First-principles data

Calculations on tungsten disulfide (WS2) [P6_3mc, #186] with r2SCAN+rVV10 yield an atomic volume of 18.0 Å³ per atom. Measurements on WS2 (R3m) find a volume of 17.74 Å³/atom (diffraction). Calculations on W3Mo [P4/mmm] with DFT (r2SCAN) yield an atomic volume of 15.9 Å³ per atom. Calculations on Y2CuZn [P4/mmm] with DFT (r2SCAN) yield a N(E) within ~0.2 eV of EF of 0.706 states/eV per atom and an average vF of 4.140 10⁵ m/s. With SCAN+rVV10, we obtain for GaAl5P5As [Cm] (-2% biaxial strain in the (001) plane) an E_strain of 9.833 meV atom⁻¹ and a mean biaxial stress (tension positive) of -3.923 GPa. With SevenNet-l3i5 (machine-learned potential), we obtain for VRh [Cmmm, #65] (+1.6% strain along [001], no Poisson relaxation) an E_strain of 3.093 meV atom⁻¹ and a uniaxial stress (+ tensile, − compressive) of 4.370 GPa. With HSE06+D3, we obtain for 4H-tin disulfide (+0.75% shear deformation between [1-100] and [11-20]) (remark: without LO-TO splitting) a highest-frequency Γ mode without LO–TO splitting of 371 1/cm. In the lab, unstrained SnS2 (P-3m1) shows a highest zone-centre phonon of 339 cm⁻¹ (single crystal, room-temperature far-infrared reflectivity). Calculations on PdCuIn2 [Fm-3m, #225] with DFT-PBEsol yield an atomic volume of 16.8 Å³ per atom. With HSE06+BSE, we obtain for CsRbNa2Ti2O6 [Amm2, #38] an Eb (lowest direct exciton) of 1.502 eV, a spectral position of the lowest-energy bright exciton of 3.850 eV and a real part of the complex refractive index at 589 nm with excitonic effects of 1.956. Calculations on Sr6AlFeO2 [Fm-3m] with PBEsol+SOC yield a net magnetic moment μ of 0.18 μ_B/atom. Calculations on CoGeN2 [P6_3/mmc, #194] with MACE-MPA-0 (machine-learned potential) (remark: doubtful: it relaxed to a cell whose proportions differ from the given one's by over 8%) yield a frequency of the lowest Γ-point optical mode (negative values denote imaginary frequencies) of 26.67 1/cm. Calculations on bismuth sulfochloride (BiSCl) [P6_3mc, #186] with PBEsol+D3(BJ) yield an atomic volume of 25.8 Å³ per atom. Experiment gives BiSCl (Pnma) a volume of 25.33 Å³/atom (diffraction). Calculations on FeCo2PdN [P4/mmm, #123] with r2SCAN+rVV10 yield a ΔHf of -0.13 eV atom⁻¹.